Computed values

| Formula | Symmetry | Case | Functional | Remark | Formation enthalpy [eV per atom] | observed |
|---|---|---|---|---|---|---|
| MnAu2In | Pmmm | - | WC | doubtful: it includes the strain energy of another functional's geometry | -0.05 | - |
| trigonal chromium vanadium selenide (Cr4VSe8) | #164 | - | r²SCAN | doubtful: it includes the strain energy of another functional's geometry | -0.76 | - |
| orthorhombic Mn-Mg-Ga compound Mn2Mg5Ga | #55 | - | PBEsol | - | 0.17 | - |
| hexagonal Y-Pt-Au compound Y3Pt2Au3 | #189 | - | PBEsol | - | -0.99 | - |
| B2 TaRu | #221 | - | PBEsol | - | -0.25 | - |
| rhombohedral tin silicide (Sn4Si3) | #160 | - | PBEsol | - | 0.15 | - |
| monoclinic CH3F | #14 | - | LDA | doubtful: it includes the strain energy of another functional's geometry | -0.66 | - |
| cubic Fe-Ru compound Fe7Ru | #225 | - | r2SCAN+rVV10 | - | 0.15 | - |
| orthorhombic lanthanum ruthenium silicide (LaRu2Si) | #63 | - | OFR2 | doubtful: it includes the strain energy of another functional's geometry | -0.59 | - |
| monoclinic Fe-Co-Pt compound FeCo3Pt | #11 | - | PBEsol | - | -0.03 | - |
| hexagonal hafnium indium nitride (Hf2InN) | #194 | - | HSE06 | doubtful: it includes the strain energy of another functional's geometry | -1.14 | - |
| monoclinic AlSeF | #12 | - | SCAN+rVV10 | - | -2.10 | - |
| tI16-B2CO | - | - | MS2 | doubtful: it includes the strain energy of another functional's geometry | -0.94 | - |
| monoclinic Ag-Au-Pd compound Ag4Au5Pd | #10 | - | r²SCAN | - | -0.10 | - |
| Zn2Ga3AlIn2 | Immm | - | PBEsol | - | 0.09 | - |
| rhombohedral Cd7O3Te4 | #160 | - | mBEEF | doubtful: it includes the strain energy of another functional's geometry | -0.57 | - |
| tetragonal titanium chromium nitride (Ti4CrN4) | #87 | - | r2SCAN+rVV10 | - | -1.69 | - |
| hexagonal Ti-Cu-Ga compound Ti6CuGa2 | #189 | - | r²SCAN | - | -0.30 | - |
| SnCu3O4 | Pc | - | PBEsol | - | -0.75 | - |
| orthorhombic In6AsSb5 | #25 | - | PBEsol | - | -0.09 | - |
| tetragonal barium lanthanum aluminum oxide (BaLaAl2O6) | #123 | - | r²SCAN | - | -3.25 | - |
| rhombohedral Pb3Cd2Se2Te3 | #160 | - | r²SCAN | - | -0.53 | - |
| monoclinic LiGe2P3 | #8 | - | r²SCAN | - | -0.14 | - |
| orthorhombic cadmium mercury selenide (Cd3Hg2Se5) | #44 | - | PBEsol | - | -0.41 | - |
| tetragonal tin mercury zinc telluride (SnHg2ZnTe4) | #115 | - | r2SCAN+rVV10+SOC | - | -0.16 | - |
| FeNi3Ag | Cmcm | - | PET-OMat-S (machine-learned potential) | - | 0.16 | - |
| CsRbIrCl4Br2 | I-4m2 | - | PET-OMat-S (machine-learned potential) | - | -1.31 | - |
| tetragonal Ru-Ni-Cu compound RuNi6Cu | #123 | - | r2SCAN+rVV10 | - | 0.06 | - |
| WSSe | P3m1 | P3m1 order with 20% unlike pairs | LDA | doubtful: it includes the strain energy of another functional's geometry | -0.81 | - |
| Aurivillius-phase barium bismuth tantalate | #139 | - | WC | doubtful: it includes the strain energy of another functional's geometry | -2.40 | - |
| η-AuSn4 | Ccce | started as Ccce | r²SCAN | - | 0.03 | AuSn4 (Aea2): formation enthalpy = -39.5 kJ/mol (by solution calorimetry) |
| trigonal Be3Zn3Se4Te2 | #156 | - | SevenNet-0 (machine-learned potential) | - | -0.59 | - |